Simulation summary

[r2SCAN+rVV10] Cs₂CdRuTe₄ (I4̄2m, no. 121): volume = 37.5 Å³ per atom
[r2SCAN+U] NiMn₂MoO₆ (R3, no. 146): volume = 11.0 Å³ per atom
[r2SCAN+rVV10] caesium lead triiodide (P1̄, no. 2): volume = 48.7 Å³ per atom [observed: CsPbI3 (Pnma): volume = 44.51 Å³/atom (295 K, diffraction)]
[PBE] Mn₄Fe₂As₃ (Amm2, no. 38): volume = 13.1 Å³ per atom